First-principles data

We ran PBE on C2SiTi [P6_3mc, #186] (remark: doubtful: it includes the strain energy of another functional's geometry) and found that its E_f is -0.14 eV atom⁻¹.
We ran rev-vdW-DF2 on Mg3Se4Sr [Pm-3m, #221] and found that its E_f is -1.33 eV atom⁻¹.
When a 2D sheet of PTe2Ti2 [R-3m, #166] (1-layer-thick film) is calculated with PET-MAD-S 1.6 (machine-learned potential) (remark: doubtful: it includes the strain energy of another functional's geometry), the E_f is -1.03 eV atom⁻¹.
When C5Ge3Si6Sn2 [Imm2, #44] is calculated with PBE+rVV10L (remark: doubtful: it includes the strain energy of another functional's geometry), the E_f is 0.49 eV atom⁻¹.
We ran MACE-MPA-0 (machine-learned potential) on C3Nb2Ta4 [Cm, #8] and found that its E_f is -0.56 eV atom⁻¹.
When NbSe2 [P6_3/mmc, #194] is calculated with rVV10 (remark: doubtful: it includes the strain energy of another functional's geometry), the E_f is -0.77 eV atom⁻¹.
We ran PBEsol on CHfN3Zr3 [I4mm, #107] and found that its E_f is -1.75 eV atom⁻¹.
We ran PET-OMAD-S (machine-learned potential) on CGe3 [P3m1, #156] and found that its E_f is 0.50 eV atom⁻¹.
When C2MoSi [P3m1, #156] is calculated with r2SCAN+rVV10 (remark: doubtful: it includes the strain energy of another functional's geometry), the E_f is 0.14 eV atom⁻¹.
We ran PBE on CdCuS2 [P3m1] (remark: doubtful: it includes the strain energy of another functional's geometry) and found that its E_f is -0.30 eV atom⁻¹.
When TiAs [P63/mmc] is calculated with PBE, the E_f is -0.93 eV atom⁻¹.
We ran WC on Ga5AlP3Sb3 [P3m1] and found that its E_f is -0.20 eV atom⁻¹.
When tetragonal YOCl [P4/nmm] is calculated with PBEsol (remark: doubtful: it includes the strain energy of another functional's geometry), the E_f is -3.19 eV atom⁻¹. Measurements on it find a formation enthalpy of -1005 kJ/mol (powder, 298 K, solution calorimetry in 4 N HCl).
We ran AM05 on Pd6Si2Ge [P-6] and found that its E_f is -0.74 eV atom⁻¹.
We ran r2SCAN+rVV10 on a 2D sheet of SSeW [P-3m1, #164] (1-layer-thick film) (remark: doubtful: it includes the strain energy of another functional's geometry) and found that its E_f is -0.71 eV atom⁻¹.
When Bi2SSb2SeTe4 [Cm, #8] is calculated with PET-OMAD-S (machine-learned potential), the E_f is -0.22 eV atom⁻¹.
When a 2D sheet of SSb2Te2 [R3m, #160] (1-layer-thick film) is calculated with PET-OMAD-S+D3(BJ) (machine-learned potential), the E_f is -0.04 eV atom⁻¹.
We ran PBE+D3(BJ) on Ge3N8Si3 [Cc, #9] (remark: doubtful: it includes the strain energy of another functional's geometry) and found that its E_f is -0.63 eV atom⁻¹.
We ran PBE+D3(BJ) on H4MgO4Zn [P2/m, #10] and found that its E_f is -1.49 eV atom⁻¹.
When O4PbRu [P-42_1m, #113] is calculated with MACE-MPA-0 (machine-learned potential), the E_f is -1.08 eV atom⁻¹.
We ran PET-OMat-S (machine-learned potential) on LiS [P-62m, #189] and found that its E_f is -0.92 eV atom⁻¹.
We ran PET-MAD-S 1.6 (machine-learned potential) on a 2D sheet of NbS2Se4TaW [Cm, #8] (1-layer-thick film) (remark: doubtful: it includes the strain energy of another functional's geometry) and found that its E_f is -0.93 eV atom⁻¹.
We ran PBEsol on ClIn [Cmcm, #63] and found that its E_f is -0.82 eV atom⁻¹. In the lab, ClIn (P213) shows a formation enthalpy of -186 kJ/mol, or -0.964 eV/atom (298 K).
We ran WC on BiLiO3 [R-3c, #167] and found that its E_f is -1.25 eV atom⁻¹.
We ran SevenNet-l3i5 (machine-learned potential) on B2CoFe [Amm2, #38] and found that its E_f is -0.40 eV atom⁻¹.
We ran PET-OMat-S (machine-learned potential) on CoAg [P-6m2] and found that its E_f is 0.44 eV atom⁻¹.
We ran PBEsol on O4TiZr [I4_1/a, #88] and found that its E_f is -3.35 eV atom⁻¹. Measurements on O4TiZr (Pbcn) find a formation enthalpy of -2024.1 kJ/mol (298 K).
We ran PBEsol on ScIn2Al3N6 [P31m] and found that its E_f is -0.96 eV atom⁻¹.
We ran r2SCAN on Sc2GeSiO7 [Cm] and found that its E_f is -3.10 eV atom⁻¹.
When AlBaHSi [P3m1, #156] is calculated with PBE (remark: doubtful: it includes the strain energy of another functional's geometry), the E_f is -0.43 eV atom⁻¹.
We ran PBE on krutaite (CuSe2) (remark: doubtful: it includes the strain energy of another functional's geometry) and found that its E_f is -0.07 eV atom⁻¹. Measurements on CuSe2 (phase not stated) find a formation enthalpy of -10.3 kcal/mol, or -0.149 eV/atom (298 K).
When a 2D sheet of monoclinic GaTe (1-layer-thick film) is calculated with PBE+D3(BJ), the E_f is -0.24 eV atom⁻¹.